r2SCAN meta-GGA run on CrB-type HfAl in #63 finished: formation energy = -0.46 eV/atom [measured: formation enthalpy = -79.79 kJ/mol (direct synthesis calorimetry)]
rev-vdW-DF2 run on BeS in Pnma finished: formation energy = -1.05 eV/atom [measured: BeS (F-43m): formation enthalpy = -233 kJ/mol (298 K, thermochemical tables)]
r2SCAN meta-GGA run on Ni8CoSn4Te8 in P63/mmc finished: formation energy = -0.25 eV/atom
r2SCAN meta-GGA run on In2WO4 in I4/mmm finished: formation energy = -1.57 eV/atom